DFT results

Cs2In3Sb3Te (Cm) was studied in HSE06 hybrid DFT, where its theoretical band gap equals 1.22 eV.

Within r²SCAN+rVV10, Mn2O3 (dimanganese trioxide) (C2/c) is found to have a heat of formation of -2.10 eV/atom. Experimentally, Mn2O3 (phase not stated) has a formation enthalpy of -959 kJ/mol, or -1.988 eV/atom (298 K).

Within r2SCAN meta-GGA, KHgTaTe4 (I222) is found to have a ρ_calc of 5.59 g/cm^3 and a cohesive energy of 3.12 eV/atom.

Within rev-vdW-DF2, RbGeCl3 (rubidium germanium chloride) (R3c) is found to have a V/N of 29.5 Å³/atom. Experimentally, RbGeCl3 (P21/m) has a volume of 30.86 Å³/atom (diffraction).

Na3LaBr6 (R3) was studied in HSE06 hybrid DFT, where its theoretical smallest direct band-gap energy Eg,dir equals 5.75 eV.

KAlS2 (I-4) was studied in r²SCAN+rVV10, where its heat of formation equals -1.44 eV/atom.

Within HSE06 hybrid DFT, K2As (Immm) is found to have a theoretical band gap of 0.19 eV.

NaSrAs (P-62m) was studied in r2SCAN meta-GGA, where its ρ_calc equals 3.80 g/cm^3, its E_compound − E_competing phases equals -82 meV per atom and its cohesive energy equals 2.98 eV/atom.

Within r2SCAN meta-GGA, MnVO3 (Pna21) is found to have a V/N of 10.8 Å³/atom.

Ti2Ni (Fddd) was studied in DFT (PBE), where its magnetization M equals 0.00 μB per atom.

Within r²SCAN+rVV10, Rb4BiSnI3 (P-3m1) is found to have a magnetization M of 0.00 μB per atom.

Within r²SCAN+U, VMoO3F (Amm2) is found to have a V/N of 11.3 Å³/atom.

Within DFT (PBE), GdZnSi (P63/mmc) is found to have a magnetization M of 2.44 μB per atom.

Cs2AgCrS4 (I-4) was studied in DFT (PBE), where its ρ_calc equals 3.75 g/cm^3, its cohesive energy equals 3.30 eV/atom and its DOS at the Fermi level equals 0.57 per eV per atom.

Within r2SCAN meta-GGA, MgMn2NiP2 (P-4m2) is found to have a maximum local magnetic moment of 3.68 Bohr magnetons, a magnetisation μ0M of 0.00 T, a Fermi-level spin polarization magnitude of 0.0 % and an E(lowest non-FM order) − E(FM) of -338 meV per magnetic atom.

LuHf2N2 (R-3m) was studied in r2SCAN meta-GGA, where its magnetization M equals 0.00 μB per atom.

Li3Ni4SbO8 (C2/m) was studied in r²SCAN+U, where its theoretical band gap equals 2.29 eV.

Rh2Pd3In6 (P4/mmm) was studied in DFT (PBE), where its bulk elastic modulus equals 111 GPa.

Within r²SCAN+rVV10, CsTl4Sr2I9 (Cm) is found to have a heat of formation of -1.30 eV/atom.

rutile-type zirconium oxide (P42/mnm) was studied in HSE06 hybrid DFT, where its theoretical smallest direct band-gap energy Eg,dir equals 5.28 eV and its ρ_calc equals 5.35 g/cm^3. Experimentally, ZrO2 (monoclinic, P21/c) has a smallest direct gap of 5.3 eV (electron energy loss spectroscopy). Experimentally, ZrO2 (phase not stated) has a density of 5.73 g/cm³ (free from Hf).

Within DFT (PBE), CrSeBr (I41md) is found to have a magnetization M of 1.00 μB per atom.

La2CuFeO6 (R-3) was studied in r2SCAN meta-GGA, where its maximum local magnetic moment equals 3.48 Bohr magnetons, its magnetisation μ0M equals 0.30 T and its E(lowest non-FM order) − E(FM) equals 114 meV per magnetic atom.

Within r2SCAN meta-GGA, HfW3O8 (Pm) (spin polarization neglected) is found to have a G of 111 GPa and a Young's modulus of 284 GPa.

Within PBEsol, harmonic, ordered LiI0.5Cl0.5 (P-4m2) is found to have a PBEsol frequency of the lowest zone-center optical mode (imaginary given as negative) of 79 1/cm, an ω_max(Γ) (PBEsol, no NAC) of 335 1/cm, a minimum phonon wavenumber over wave vectors that double the unit cell (DFT-PBEsol, negative when imaginary) of 19 1/cm, a PBEsol minimum phonon frequency ω_min (negative if imaginary, otherwise set to 0) of 0 1/cm, a highest phonon frequency calculated with PBEsol of 377 1/cm and a ⟨ωph⟩ from PBEsol of 192 1/cm.

Within r2SCAN meta-GGA, ScNi2B2 (I4/mmm) is found to have a bulk elastic modulus of 217 GPa.

Within r2SCAN meta-GGA, Zr2Mn3Be (R-3m) is found to have a ρ_calc of 6.27 g/cm^3, a cohesive energy of 4.26 eV/atom and a DOS at the Fermi level of 0.857 per eV per atom.

LiSrAs (P-62m) was studied in r²SCAN with spin-orbit coupling, where its valley splitting at the valence band maximum (r2SCAN) equals 0.000 meV.

Within r2SCAN meta-GGA, KCrO2 (R-3m) is found to have a ρ_calc of 4.28 g/cm^3, an E_compound − E_competing phases of -52 meV per atom and a cohesive energy of 4.65 eV/atom.

Th2OsN4 (I4/mmm) was studied in DFT (PBEsol), where its magnetization M equals 0.00 μB per atom.

CrO2 (chromium dioxide) (Pa-3) was studied in r2SCAN meta-GGA, where its theoretical band gap equals 0.00 eV.

Within r2SCAN meta-GGA, SmCd2Ga2 (I4/mmm) is found to have a V/N of 21.4 Å³/atom.

Within HSE06 hybrid DFT, Ra3SiO5 (I4/mcm) is found to have a theoretical band gap of 4.59 eV.